L10 NiPt (P4/mmm) by LDA → magnetic moment 0.00 μB per atom; vs observed: Ni0.5Pt0.5 (alloy, Fm-3m): saturation moment per atom = 0.22 μB (average moment per atom)
SiSSe (No. 46) by PET-OMat-S+D3(BJ) (machine-learned potential) → formation energy -0.56 eV per atom
In5Ga3Te8 (No. 6), +1.5% biaxial strain in the (001) plane, other dimensions held by PBEsol (remark: doubtful) → energy relative to the unstrained cell 3.619 meV/atom
Fe2Rh5Si (No. 55) by r2SCAN → computed band gap 0.00 eV